First-principles data

Hf4NbSn3 (I4/mcm) | r2SCAN | bulk elastic modulus: 130 GPa
Br2HN3Sr6 (P-3m1) | r2SCAN | bulk elastic modulus: 47 GPa
TiPd6Cu (P4/mmm) | r2SCAN | bulk elastic modulus: 186 GPa
La2Co2O3Se2 (I4/mmm) | r2SCAN | bulk elastic modulus: 89 GPa
AsFeNi (Pm) | r2SCAN | bulk elastic modulus: 140 GPa
SmFe2H6 (P6/mmm) | r2SCAN | bulk elastic modulus: 103 GPa
As2Ba2Cd (Cmc2_1) | r2SCAN+rVV10 | bulk elastic modulus: 40 GPa
CaCrLaO6V (Pc) | r2SCAN+rVV10 | bulk elastic modulus: 197 GPa
beta-Ca2SiO4 (P21/c) | r2SCAN | bulk elastic modulus: 109 GPa; vs measured: bulk modulus = 103 GPa (powder)
B2GeNi5O10 (Pmc2_1) | r2SCAN+U | bulk elastic modulus: 185 GPa
CdO4Pu (Cmmm) | r2SCAN | bulk elastic modulus: 127 GPa
potassium pentafluorotellurate(IV) (Pbcm) | r2SCAN | bulk elastic modulus: 15 GPa
low kalsilite (AlKO4Si) | r2SCAN | bulk elastic modulus: 65 GPa; vs measured: bulk modulus = 58.6 GPa (powder, synchrotron X-ray diffraction to 6.1 GPa at room temperature)
ZnV3O8 (Iba2) | r2SCAN+U | bulk elastic modulus: 121 GPa
AgCs2NbTe4 (Fddd) | r2SCAN+rVV10 | bulk elastic modulus: 16 GPa
Ge3La2Pt (P-3m1) | r2SCAN | bulk elastic modulus: 90 GPa